First-principles data

Compound, Space group, System, Theory, Result, observed
HgSbP, Cm, +0.8% axial strain in the [010] direction, HSE12s, computed band gap 0.0 eV, -
Mn3WV8, P-4m2, -, DFT-PBEsol, density of states within about 0.4 eV of the Fermi level 0.928 states/eV per atom; spin polarisation near the Fermi level 28.47 %; shear modulus (Hill average) 73.29 GPa; Young's modulus (Hill average) 194.5 GPa; highest zone-centre vibration of the computed cell 461.4 cm⁻¹; largest spin moment on one atom 2.358 μB, -
Al5N2PAs2, Cm, -, AFQMC, cohesive energy 4.489 eV/atom, -
rhombohedral LaFeO3, R-3c, -3% uniaxial strain along [0001], PBEsol+SOC, computed band gap 0.0 eV, -
InAl3N3P, Amm2, -, DFT-PBEsol, density of states within about 0.2 eV of the Fermi level 0.117 states/eV per atom, -
magnesium carbide MgC2, C2/m, -, DFT-PBEsol, mean distance from the Mg site to its 9 nearest neighbours 2.457 Å, -
Sc2AsTe, R-3m, -, DFT-PBEsol, resistivity from phonons at 300 K (in the basal plane) 18.15 μΩ cm; resistivity from phonons at 300 K (along c) 42.27 μΩ cm; electron-phonon coupling constant λ 0.247; electrons' mean free path at 300 K 8.085 nm, -
AgSn2, Fm-3m, -, DFT (LDA), lowest optical phonon at the zone centre (negative if imaginary) 99.10 cm⁻¹, -
CuPN2, I-42d, +1.6% uniaxial strain along [001], AM05, "energy relative to the unstrained cell 1.590 meV/atom; uniaxial stress, positive in tension 3.407 GPa", -
ordered SnSe0.5Te0.5, Pmmn, at the lattice parameters of Pb2SeTe, DFT (LDA), density of states within about 0.2 eV of the Fermi level 0.110 states/eV per atom, -
Bi2GeO5, Cmc21, +0.75% biaxial strain in the (100) plane, TM, computed smallest direct gap 2.620 eV, "Bi2GeO5 (orthorhombic, Cmc21): optical gap 3.35 eV (powder, nanostructure, from absorption edge near 370 nm, nanosheet microflowers, UV-vis diffuse reflectance)"
hafnium sulfide HfS3, P21/m, +3% axial strain along [100] at fixed cross-section, rVV10, lowest optical phonon at the zone centre (negative if imaginary) 61.11 cm⁻¹, -
ScNbFe4, F-43m, -, DFT-r2SCAN, net moment 1.2 μB/atom, "Sc0.5Nb0.5Fe2 (alloy, P63/mmc): saturation moment per atom 0.1433 μB (4 K, magnetometry)"
ZnAl3 intermetallic, C2/m, -, DFT-r2SCAN, electron-phonon coupling constant λ 0.451; electrons' mean free path at 300 K 17.61 nm, -
scandium indium nitride Sc2InN3, P21/m, -, PET-OMAD-S (machine-learned potential), shear modulus (Hill average) 116.3 GPa; Young's modulus (Hill average) 289.6 GPa; Poisson's ratio (Hill average) 0.245; longitudinal speed of sound in a polycrystal 7.653 km/s; transverse speed of sound in a polycrystal 4.445 km/s; elastic Debye temperature 648.6 K, -
Sr2CAs2BrI, Cm, -, DFT-PBEsol, mean electron mass 2.17 m_e, -